Calculated properties

compound; space group; observed; method; bulk modulus K [GPa]
Nb5VCr2; C2, no. 5; -; r2SCAN meta-GGA; 189
BaSrSi; F-43m; -; MACE-MPA-0+D3(BJ) (machine-learned potential); 31
RbBrF; I4/mmm, no. 139; -; PET-MAD-S 1.6 (machine-learned potential); 23
Mg8LaAg4; I4/mmm; -; HSE06 hybrid DFT; 51
TiMnRhGe; F-43m, no. 216; -; DFT (PBEsol); 228
MgHgTe2; Pmn21, no. 31; -; r2SCAN meta-GGA; 39
NbMoAs2; Pc, no. 7; -; PET-MAD-S 1.6 (machine-learned potential); 161
MnFe2Co2; Fmmm, no. 69; -; MEAM (force field); 183
GaB2As3; Cm, no. 8; -; r2SCAN meta-GGA; 111
Ga3B2NP4; R3m, no. 160; -; MACE-MPA-0 (machine-learned potential); 83
AlGa4NP4; P1, no. 1; -; GFN1-xTB (tight binding); 72
In4GaAs2Sb3; I-4m2, no. 119; -; PET-MAD-S 1.6 (machine-learned potential); 48
Ti4MoNi; P4/mmm, no. 123; -; EAM (force field); 132
CdSiSbAs; I212121; -; SevenNet-l3i5 (machine-learned potential); 45
Cd2Zn2S3Te; R3m; -; Stillinger-Weber (force field); 84
SnNi2Se2S; C2/m, no. 12; -; SevenNet-l3i5 (machine-learned potential); 45
CsRbBr2F2; I4mm, no. 107; -; DFT (PBEsol); 20
Zr3PtCu2Al3; P-62m, no. 189; -; MACE-MPA-0 (machine-learned potential); 115
TaNbMnB4; Imm2, no. 44; -; DFT (PBEsol); 287
Li2BeGeSe4; I-4, no. 82; -; r2SCAN meta-GGA; 42
Sr6SnGeO2; Imm2, no. 44; -; MACE-MPA-0 (machine-learned potential); 47
La2Ni2Ga; Cmmm, no. 65; -; PET-OMat-S (machine-learned potential); 63
Ru10SiGe; C2/m; -; PET-MAD-S 1.6 (machine-learned potential); 249
Y3Sc2Sb3; P63/mcm, no. 193; -; PET-MAD-S 1.6 (machine-learned potential); 66
Y2Sc2BiTe3; Cmmm; -; HSE06 hybrid DFT; 65
Cu2Ga6AsP3Te4; Fmm2; -; PET-MAD-S 1.6+D3(BJ) (machine-learned potential); 64
RbKMg2BiSb; Imm2, no. 44; -; PET-OMAD-S (machine-learned potential); 20
Ga4SiGeSe2; I-4; -; MACE-MPA-0 (machine-learned potential); 50
Sc3Hf2Ti3N8; C2/m, no. 12; -; SevenNet-0 (machine-learned potential); 255
rock-salt CdS; Fm-3m, no. 225; CdS (P63mc): bulk modulus = 62 GPa; PET-OMat-S (machine-learned potential); 66
Na2PtC6N6; P-31m, no. 162; -; SevenNet-l3i5+D3(BJ) (machine-learned potential); 20
MnCo3Al2; P4/mmm, no. 123; -; r2SCAN meta-GGA; 177